First-principles data

compound	space group	case	method	remark	result	experiment
α-Fe (001) surface	-	d_slab = 4.2 Å	DFT-PBE	doubtful: it includes the strain energy of another functional's geometry	surface energy γ 2.8 J/m2	Fe (bcc, Im-3m): mean surface energy 2.1 J/m²
HfTi2CN2 (010) surface	Imm2	d_slab = 6.5 Å	DFT-PBEsol	-	mean distance to the closest neighbouring atom 2.099 Å; geometric slab thickness excluding atomic radii 4.425 Å; shortest interatomic distance d_min 2.031 Å	-
ZnPbS2 (11-20) surface	R3m	d_slab = 7.8 Å	DFT-r2SCAN	-	surface energy γ 0.3 J/m2	-
Cu3InO2 (0001) surface	R-3m	d_slab = 6.5 Å	DFT-PBEsol	-	theoretical band-gap energy 0.9 eV	-
baddeleyite (ZrO2)	-	(010) surface plane, d_slab = 7.9 Å	HSE06@PBE	-	ionization energy 4.9 eV	-
wurtzite HgTe	P63mc	(10-10) surface, 15.9 Å film	DFT-PBE	-	ionization energy 4.8 eV	HgTe (F-43m): ionisation energy 5.5 eV (photoelectric threshold)
Te2MoO9	P-3m1	-	DFT-PBEsol	doubtful	orientationally averaged effective hole mass (harmonic average) 1.269 m0	-
InVO4	Cmcm	-	revPBE	-	volume per atom 14 Å3/atom	volume 13.53 Å³/atom (diffraction)